- Mg5Cd2O7 (R3m): vdW-DF-cx hole effective mass (harmonic mean over directions) 0.914 m_0
- nickel tungstate (P2/c): LDA+U (remark: not the ground state) largest local magnetic moment (spin contribution) 1.774 μB [experiment: ordered moment = 2.25 μB (single crystal, for Ni, single-crystal neutron diffraction)]
- HfTiSi2O8 (C222), -2.25% uniaxial strain along [010], other dimensions held: PBEsol E_strain 5.378 meV atom⁻¹, σ_uniaxial (tensile > 0) -7.260 GPa
- Zn2ZrSc (Fm-3m): revTPSS formation energy -0.32 eV per atom